{"compound": "triclinic Ga3In3P4Sb2", "space_group": "P1, No. 1", "method": "SG4", "density of states within about 0.4 eV of the Fermi level [states/eV per atom]": 0.080}
{"compound": "tetragonal CdPd5P", "space_group": "P4/mmm, No. 123", "system": "neutral N in an interstitial position, calculated in a cell of 28 atoms", "method": "rev-vdW-DF2", "density of states within about 0.4 eV of the Fermi level [states/eV per atom]": 0.341}
{"compound": "cubic NbFr2Br6", "space_group": "Fm-3m, No. 225", "system": "(110)-oriented surface, film thickness 3.8 Å", "method": "HISS", "calculated band gap [eV]": 0.00}
{"compound": "trigonal NiFe2Mn", "space_group": "P3m1, No. 156", "system": "(11-20)-oriented surface, film thickness 3.7 Å", "method": "DFT-LDA", "density of states within about 0.2 eV of the Fermi level [states/eV per atom]": 1.026, "spin polarisation near the Fermi level [%]": -62.42, "largest spin moment on one atom [μB]": 4.159}
{"compound": "Cd3Hg2Te5", "space_group": "Imm2", "method": "r²SCAN+D3(BJ)", "remark": "doubtful: it includes the strain energy of another functional's geometry", "formation energy [eV per atom]": -0.38}
{"compound": "tetragonal Ni4FeMn5", "space_group": "P4/m, No. 83", "system": "neutral antisite Mn on the Ni sublattice, supercell size: 30 atoms, reference: pure elements", "method": "r²SCAN+rVV10", "remark": "doubtful: it includes the strain energy of another functional's geometry", "formation energy [eV]": 1.04}
{"compound": "monoclinic W2NbS5Te", "space_group": "Cm, No. 8", "method": "rVV10", "density of states within about 0.4 eV of the Fermi level [states/eV per atom]": 0.423, "shear modulus (Hill average) [GPa]": 30.61, "Young's modulus (Hill average) [GPa]": 76.69, "Poisson's ratio (Hill average)": 0.253}
{"compound": "C11b AlCr2", "system": "Ir incorporated on the Al sublattice, on 1 of 9 sublattice sites", "method": "r²SCAN+rVV10", "density of states within about 0.4 eV of the Fermi level [states/eV per atom]": 0.788}
{"compound": "hexagonal Ta2CN", "space_group": "P-6m2, No. 187", "system": "neutral vacancy on the Ta sublattice, calculated in a cell of 36 atoms", "method": "TASK", "density of states within about 0.4 eV of the Fermi level [states/eV per atom]": 0.453}
{"compound": "LTO NiLa2O4", "system": "Sc incorporated on the La sublattice, dopant: Sc, 12.5%", "method": "r²SCAN", "remark": "doubtful: the result may have an error that comes from the set-up or the analysis", "mean distance from the doped site to its 8 nearest neighbours [Å]": 2.386}
{"compound": "monoclinic ordered Zn0.5Cd2.5BeS2Te2", "space_group": "Cm, No. 8", "method": "PET-OMAD-S+D3(BJ) (machine-learned potential)", "transverse speed of sound in a polycrystal [km/s]": 1.901, "elastic Debye temperature [K]": 218.8}
{"compound": "Ag2In", "space_group": "Pnma", "system": "(001) surface, 13.2 Å film", "method": "r²SCAN+D4", "density of states within about 0.2 eV of the Fermi level [states/eV per atom]": 0.366}
{"compound": "orthorhombic NbCuK2Se4", "space_group": "Fddd, No. 70", "method": "r²SCAN", "formation energy [eV per atom]": -1.11}
{"compound": "TiVSi4", "space_group": "C2/m", "method": "GGA-PBEsol", "density of states within about 0.4 eV of the Fermi level [states/eV per atom]": 0.474, "shear modulus (Hill average) [GPa]": 103.8, "Young's modulus (Hill average) [GPa]": 253.3, "Poisson's ratio (Hill average)": 0.220, "longitudinal speed of sound in a polycrystal [km/s]": 8.114, "transverse speed of sound in a polycrystal [km/s]": 4.864}
{"compound": "YRuIrSi2", "space_group": "I-4m2", "method": "HSE", "formation energy [eV per atom]": -1.22}
{"compound": "tetragonal ZnAcPO", "space_group": "P4/nmm, No. 129", "system": "(100)-oriented surface, film thickness 10.2 Å", "method": "HISS", "remark": "doubtful: it includes the strain energy of another functional's geometry", "surface energy [J/m²]": 0.97}
{"compound": "monoclinic Sn3TiS7Se", "space_group": "Pm, No. 6", "system": "two-dimensional crystal, 1 layer thick", "method": "TM", "remark": "doubtful: it includes the strain energy of another functional's geometry", "formation energy [eV per atom]": -0.69}
{"compound": "Hf3Zr2TaN6", "space_group": "P3m1", "system": "O substituting for N (site 5 of 6), 1 in 24", "method": "r²SCAN", "substitution energy [eV]": -0.95}
{"compound": "orthorhombic MnSbSe2Br", "space_group": "Pnma, No. 62", "method": "r²SCAN", "remark": "not the ground state", "volume [Å³ per atom]": 26.0, "measured": "volume = 25.57 Å³/atom (diffraction)"}
{"compound": "orthorhombic TiSiC2", "space_group": "Pmc21, No. 26", "system": "(010)-oriented surface, film thickness 11.9 Å", "method": "WC", "remark": "doubtful: it includes the strain energy of another functional's geometry", "surface energy [J/m²]": 2.25}
{"compound": "monoclinic TlKO", "space_group": "C2/m, No. 12", "system": "(010)-oriented surface, film thickness 7.2 Å", "method": "HSEsol", "calculated smallest direct gap [eV]": 2.055}
{"compound": "trigonal ordered Ge1.5Si3.5C", "space_group": "P3m1, No. 156", "method": "r²SCAN+D3(BJ)", "density of states within about 0.4 eV of the Fermi level [states/eV per atom]": 0.090}
{"compound": "φ-AgIn2", "space_group": "I4/mcm", "system": "Ca substituting for In, 1 in 16", "method": "PET-OMAD-S (machine-learned potential)", "substitution energy [eV]": -1.18}
{"compound": "rhombohedral GaIn2As3", "space_group": "R3, No. 146", "system": "Sn incorporated on the In sublattice (site 2 of 2), on 1 of 8 sublattice sites", "method": "HSE", "calculated gap between filled and empty levels [eV]": 0.000}
{"compound": "triclinic ordered In0.875Ga0.125As0.125Sb0.875", "space_group": "P1, No. 1", "system": "neutral vacancy on the In sublattice (site 5 of 7), calculated in a cell of 48 atoms", "method": "PBEsol0", "calculated gap between filled and empty levels [eV]": 0.000}
{"compound": "L12 Pt3In", "space_group": "Pm-3m", "system": "(111) surface, 4.6 Å film", "method": "r²SCAN", "remark": "doubtful", "density of states within about 0.2 eV of the Fermi level [states/eV per atom]": 0.969}
{"compound": "rhombohedral VSc3O6", "space_group": "R-3, No. 148", "method": "CHGNet 0.3.0 (machine-learned potential)", "elastic constant C11 [GPa]": 190.2, "elastic constant C12 [GPa]": 133.0, "elastic constant C13 [GPa]": 111.4, "elastic constant C33 [GPa]": 178.0, "elastic constant C44 [GPa]": 22.72}
{"compound": "Ga2SnI6", "space_group": "R3", "system": "sheet, 4 layers", "method": "HSE06+D3", "mean distance to the nearest neighbour [Å]": 2.635, "height between the outermost atoms [Å]": 28.24, "mean spacing of the layers [Å]": 7.993}
{"compound": "hexagonal Bi2ZnLa6", "space_group": "P-62m, No. 189", "system": "(10-10)-oriented surface, film thickness 7.5 Å", "method": "r²SCAN", "work function [eV]": 2.58}
{"compound": "rhombohedral BiV5Zr6C2", "space_group": "R3m, No. 160", "system": "pair in the far arrangement", "method": "GGA-PBEsol", "density of states within about 0.4 eV of the Fermi level [states/eV per atom]": 1.144, "interaction energy of the pair (negative for attraction) [eV]": 0.426}
{"compound": "orthorhombic Au2SrSiSe4", "space_group": "I222, No. 23", "system": "(100)-oriented surface, film thickness 16.4 Å", "method": "SCAN+rVV10", "remark": "doubtful: it includes the strain energy of another functional's geometry", "surface energy [J/m²]": 0.53}
{"compound": "tetragonal ordered PbSe0.8Te0.2", "space_group": "I4/mmm, No. 139", "system": "(001)-oriented surface, film thickness 15.4 Å", "method": "HISS", "ionization potential [eV]": 4.66}